According to r2SCAN+D3(BJ), Ga3InSSe3 in P3m1, No. 156 (under 1.5 GPa pressure) has a lattice constant a of 3.739 Å, a lattice constant c of 15.72 Å, a density of 5.174 g/cm³, an avg. NN distance r_NN of 2.454 Å, a smallest first-neighbour distance of indium of 2.578 Å and a largest In–ligand distance in the first coordination shell of 2.593 Å.
At the DFT-PBEsol level, ordered In0.375Al0.625Sb in Cm, No. 8 ((010) in-plane biaxial strain of +3%) shows a lattice constant a of 29.99 Å, a length of lattice vector b of 4.380 Å, a lattice constant c of 7.916 Å, a density of 4.660 g/cm³, an avg. NN distance r_NN of 2.727 Å and a smallest first-neighbour distance of antimony of 2.693 Å.
According to DFT-PBE, PtPdGe2 in Pmn21 (at 5 GPa) has a lattice constant a of 3.640 Å, a length of lattice vector b of 5.756 Å, a lattice constant c of 6.163 Å, a density of 11.49 g/cm³, an avg. NN distance r_NN of 2.498 Å and a smallest first-neighbour distance of palladium of 2.493 Å.
When TiOCl (Pmmn) is measured, a = 3.38 Å (single crystal, X-ray diffraction, on the paper's own axes). When unstrained TiOCl (orthorhombic, Pmmn) is measured, the density is 3.14 g/cm³. According to r2SCAN+D3(BJ), TiOCl in Pmmn (+1.5% biaxial strain in the (001) plane) has a lattice constant a of 3.295 Å, a length of lattice vector b of 4.057 Å, a lattice constant c of 7.328 Å, a density of 3.367 g/cm³, an avg. NN distance r_NN of 2.161 Å and a smallest first-neighbour distance of titanium of 2.030 Å.
According to PBE+D3(BJ), ordered W0.75Mo0.25S2 in Imm2, No. 44 ((010) in-plane biaxial strain of -0.8%) has a lattice constant a of 3.127 Å, a length of lattice vector b of 24.29 Å, a lattice constant c of 5.417 Å, a density of 7.295 g/cm³, an avg. NN distance r_NN of 2.400 Å and a smallest first-neighbour distance of sulfur of 2.395 Å.
At the DFT-PBEsol level, AsBr3Ca2P2Si2 in Cm, No. 8 shows a lattice constant a of 18.09 Å, a length of lattice vector b of 4.029 Å, a lattice constant c of 7.087 Å, a density of 3.317 g/cm³, an avg. NN distance r_NN of 2.484 Å and a β angle of the conventional unit cell of 96.22 deg.
At the DFT-r2SCAN level, ordered HgSe0.5S0.5 in P-4m2, No. 115 shows a lattice constant a of 4.287 Å, a lattice constant c of 6.069 Å, a density of 7.625 g/cm³ and an avg. NN distance r_NN of 2.606 Å.
According to DFT-r2SCAN, Ag4CuInSn2 in Pm (-2% biaxial strain in the (010) plane) has a lattice constant a of 5.713 Å, a length of lattice vector b of 4.660 Å, a lattice constant c of 5.760 Å, a density of 9.174 g/cm³, an avg. NN distance r_NN of 2.775 Å and a smallest first-neighbour distance of copper of 2.684 Å.
At the DFT-r2SCAN level, Cu5Mo2Ti3 in P3m1, No. 156 shows a lattice constant a of 2.704 Å, a lattice constant c of 22.37 Å, a density of 7.661 g/cm³, an avg. NN distance r_NN of 2.631 Å, a smallest first-neighbour distance of copper of 2.511 Å and a largest Cu–ligand distance in the first coordination shell of 2.736 Å.
At the DFT-PBEsol level, ordered In0.25Al0.75N in Cm, No. 8 (ε_[001] = -1%, uniaxial) shows a lattice constant a of 11.77 Å, a length of lattice vector b of 3.217 Å, a lattice constant c of 5.518 Å, a density of 4.514 g/cm³, an avg. NN distance r_NN of 1.918 Å and a smallest first-neighbour distance of nitrogen of 1.857 Å.
According to DFT-PBE, MoP4Ta2V in Pm, No. 6 (ε_[010] = +2%, uniaxial) has a lattice constant a of 5.794 Å, a length of lattice vector b of 3.378 Å, a lattice constant c of 6.294 Å, a density of 8.528 g/cm³, an avg. NN distance r_NN of 2.449 Å and a smallest first-neighbour distance of phosphorus of 2.410 Å.
According to DFT-PBEsol, ordered InP0.5As0.5 in R3m, No. 160 ((0001) in-plane biaxial strain of -3%) has a lattice constant a of 4.105 Å, a lattice constant c of 84.52 Å, a density of 5.422 g/cm³, an avg. NN distance r_NN of 2.544 Å, a smallest first-neighbour distance of phosphorus of 2.528 Å and a largest P–ligand distance in the first coordination shell of 2.543 Å.
According to DFT-r2SCAN, AgInPt6 in P4/mmm, No. 123 has a lattice constant a of 4.007 Å, a lattice constant c of 7.950 Å, a density of 18.12 g/cm³, an avg. NN distance r_NN of 2.820 Å, a smallest first-neighbour distance of silver of 2.817 Å and a largest Ag–ligand distance in the first coordination shell of 2.834 Å.
At the DFT-PBE level, TiW in Cmmm, No. 65 shows a lattice constant a of 3.176 Å, a length of lattice vector b of 4.555 Å, a lattice constant c of 4.471 Å, a density of 11.90 g/cm³ and an avg. NN distance r_NN of 2.742 Å.
When unstrained BiSbSe2Te (R3m) is measured, a = 4.16, c = 29.41 Å (powder XRD of crushed crystals). According to PBE+D3(BJ), BiSbSe2Te in R3m, No. 160 ((0001) in-plane biaxial strain of +2.4%) has a lattice constant a of 4.272 Å, a lattice constant c of 27.98 Å, a density of 6.944 g/cm³, an avg. NN distance r_NN of 2.928 Å, a smallest first-neighbour distance of antimony of 2.847 Å and a largest Sb–ligand distance in the first coordination shell of 3.160 Å.
According to DFT-PBE, C2Ge2HfSi3 in P3m1, No. 156 (under 8 GPa pressure) has a lattice constant a of 3.065 Å, a lattice constant c of 13.97 Å, a density of 6.310 g/cm³, an avg. NN distance r_NN of 2.113 Å, a smallest first-neighbour distance of germanium of 2.381 Å and a largest Ge–ligand distance in the first coordination shell of 2.640 Å.